DFT results

| Crystal | Symmetry | Case | Functional | Remark | E_vac − E_VBM [eV] | observed |
|---|---|---|---|---|---|---|
| (110) pyrite-type ZnSe2 surface | - | 4.5 Å thick | HSE06@PBE | - | 5.95 | - |
| ordered Sn0.5Ge0.5O | - | ultrathin sheet | PBEsol | - | 5.52 | - |
| (100) rutile TiO2 surface | - | 6.9 Å thick | HSE06 | - | 8.81 | TiO2 (P42/mnm): ionisation energy = 8.2 eV ((110) face) |
| (11-20) In2GaAsSb2 surface | P3m1 | 8.8 Å thick | PBE | - | 4.63 | - |
| (010) ordered CuIn0.5Al0.5O2 surface | C2/m | 7.6 Å thick | PBEsol | - | 4.64 | - |
| (100) ordered Mg0.5Zn0.5O surface | Pmn2_1 | 6.6 Å thick | PBE | - | 5.78 | - |
| GaAlN2 | P3m1 | (11-20) surface, 6.3 Å film | PBE | - | 5.83 | - |
| (110) cubic CdS surface | F-43m | 8.3 Å thick | PBEsol | - | 6.00 | CdS (phase not stated): ionisation energy = 6.7 eV (single crystal, (110) face, 1x1 surface) |
| ordered WSe1.5S0.5 | Cm | ultrathin sheet, 2L | RPBE | doubtful | 5.16 | - |
| (11-20) Al3NPAs surface | P3m1 | 5.5 Å thick | r²SCAN | - | 5.43 | - |
| ordered InTe0.25Se0.25S0.5 | Pm | ultrathin sheet, 2L | rev-vdW-DF2 | doubtful | 6.04 | - |
| (11-20) SnGe4Si surface | P3m1 | H-terminated 8.2 Å slab | PBEsol | - | 4.49 | - |
| (10-10) 2H-CuGaO2 surface | P6_3/mmc | 10.2 Å thick | LDA | - | 5.35 | - |
| (001) monoclinic ZrO2 surface | - | 7.8 Å thick | PBEsol | - | 7.16 | - |
| (11-20) PbCdTe2 surface | R-3m | 6.7 Å thick | RPBE | - | 4.37 | - |
| (11-20) ordered CdS0.2Se0.4Te0.4 surface | R3m | 4.5 Å thick | PBE+D3 | - | 5.51 | - |